Computed values

Calculations on V4IrNi3 [R-3m] with r²SCAN (remark: doubtful) yield a V/N of 12.6 Å³/atom. Calculations on tetragonal Co2 Si3 W1 [P-4m2] with r²SCAN yield a V/N of 13.4 Å³/atom. Calculations on tetragonal Fe1 Ni2 V1 [P4/mmm] with BEEF-vdW (remark: doubtful) yield a V/N of 11.5 Å³/atom. Calculations on cubic Rb3 Ta1 Te4 [I-43m] (+1.2% (001) biaxial strain) with SevenNet-0 (machine-learned potential) yield a V/N of 42.9 Å³/atom. Calculations on HfTa3Si2Ge2 [Pm] with GGA-PBEsol yield a V/N of 16.1 Å³/atom. With GGA-PBEsol, we obtain for monoclinic Ir1 Pd1 Pt2 Si4 [Pm] (uniaxially strained by -2.4% along [001]) a V/N of 14.5 Å³/atom. With vdW-DF3-opt2, we obtain for hexagonal Pd1 Se2 Zr6 [P-62m] a V/N of 19.9 Å³/atom. Calculations on monoclinic Cu2 O4 Sn1 [C2/m] with r²SCAN yield a V/N of 11.8 Å³/atom. Experiment gives HgS (F-43m) a volume of 25.05 Å³/atom (diffraction). Calculations on B1 HgS with GGA-PBEsol yield a V/N of 20.2 Å³/atom. With GGA-PBEsol, we obtain for tetragonal Ag12 Mn3 Sc1 [P4/mmm] (remark: not the ground state) a V/N of 16.7 Å³/atom. Calculations on monoclinic Co3 Cu2 Nb4 Ni3 [Pm] with PET-OMat-S (machine-learned potential) yield a V/N of 13.1 Å³/atom. With GGA-PBEsol, we obtain for monoclinic Mn2 W5 [C2/m] a V/N of 14.4 Å³/atom. Calculations on tetragonal Cu1 Ga4 Ni5 [P4/mmm] (-0.8% (001) biaxial strain) with SOGGA yield a V/N of 11.5 Å³/atom. Experiment gives unstrained Li2 O1 (Fm-3m) a volume of 8.18 Å³/atom (diffraction). With GGA-PBEsol, we obtain for orthorhombic Li2 O1 [Pnma] (+3% (100) biaxial strain) a V/N of 8.0 Å³/atom. Calculations on Zr2NbReS8 [Imm2] (-1.5% uniaxial strain along [001]) with rVV10 yield a V/N of 20.7 Å³/atom. Calculations on LaTi2FeO6 [R3] with GGA-PBEsol yield a V/N of 11.2 Å³/atom.